WC predicts that hexagonal magnesium boron nitride [P6$_3$/mmc, no. 194] has a formation energy per atom of -1.04 eV/atom.

DFT (PBEsol) predicts that KCl3 [R-3m] (remark: without LO-TO splitting) has a top zone-centre optical mode of 275 cm-1.

HSE06 hybrid DFT gives Nb2Mo3 [R-3m] (at 2 GPa) (remark: without LO-TO splitting) a top zone-centre optical mode of 258 cm-1.

HSE06 hybrid DFT gives Zr4V3CrGe4 [C2/m] (at 15 GPa) a volume per atom of 15.3 Å³ per atom.

Experimentally, Ag2LaIn (Fm-3m) has a volume of 22.90 Å³/atom (diffraction). SCAN+rVV10 predicts that cubic Ag$_2$LaIn [Fm$\bar{3}$m, no. 225] has a volume per atom of 22.8 Å³ per atom.

r2SCAN meta-GGA predicts that Rb2Sc2F4Br3Cl [I4mm] (-4.5% biaxial strain in the (001) plane) has a softest optical mode frequency at q = 0 (negative if unstable) of -127.4 cm-1, an average high-frequency dielectric constant of 2.840, a long-wavelength refractive index n$_∞$ averaged over polarisation directions of 1.685 and a birefringence (n$_e$ − n$_o$) of 0.162.

PET-OMat-S (machine-learned potential) predicts that MgYAlSn2 [P3m1] has an elastic stiffness constant C$_{44}$ of 25.68 GPa, a Poisson's ratio (Hill) of 0.281, a polycrystalline P-wave velocity of 4.223 km s⁻¹, a polycrystalline transverse sound velocity of 2.330 km s⁻¹ and an elastic Debye temperature θ$_D$ of 259.2 K.

r2SCAN meta-GGA gives BeCN2 [I-4m2] a volume per atom of 9.4 Å³ per atom.

MACE-MPA-0 (machine-learned potential) gives tetragonal TiHfSi [P4/nmm, no. 129] (+2.4% uniaxial strain parallel to [110]) a volume per atom of 17.4 Å³ per atom.

r2SCAN meta-GGA gives MgZnO2 [C2/c] a formation energy per atom of -2.14 eV/atom.

PBEsol+DMFT predicts that tetragonal HgRuZr$_2$ [P4/mmm, no. 123] has a largest lasting magnetic moment of any d shell in the paramagnetic regime of 0.073 μ_B, a largest instantaneous d-electron local moment of 1.479 μ_B and a ratio of the quasiparticle effective mass to the band mass of 1.024.

HSE06 hybrid DFT predicts that alpha-magnesium (-3.6% [11$\bar{2}$0] uniaxial strain, lateral dimensions fixed) has a density of electronic states g(E) within roughly 0.2 eV on either side of the Fermi level of 0.356 states/eV per atom and a mean carrier speed at the Fermi energy of 10.27 10⁵ m/s.